1. Ga2Te5 [I4/m, tetragonal], +2.4% uniaxial strain along [001]: AM05 volume per atom 31.8 Å^3/atom
2. YIn [Cmcm, orthorhombic]: HSE06 (remark: doubtful: it relaxed to a cell whose proportions differ from the given one's by over 8%) volume per atom 28.4 Å^3/atom; vs experiment: YIn (Pm-3m): volume = 27.65 Å³/atom (diffraction)
3. In2Al2N3As [Pm, monoclinic], -3% biaxial strain in the (001) plane: r2SCAN volume per atom 14.8 Å^3/atom
4. ZnSiN2 [R-3m, rhombohedral], +0.5% uniaxial strain along [0001]: PET-OMat-S (machine-learned potential) volume per atom 8.8 Å^3/atom
5. FeSi-type RuSi [P213, cubic]: HSE06 volume per atom 12.8 Å^3/atom
6. Mg3Hf2ZrNi6 [Immm, orthorhombic]: HISS volume per atom 14.7 Å^3/atom
7. BaTiP2O8 [P-3m1, trigonal]: r2SCAN volume per atom 14.1 Å^3/atom
8. In3P2As [Imm2]: PBEsol volume per atom 26.3 Å^3/atom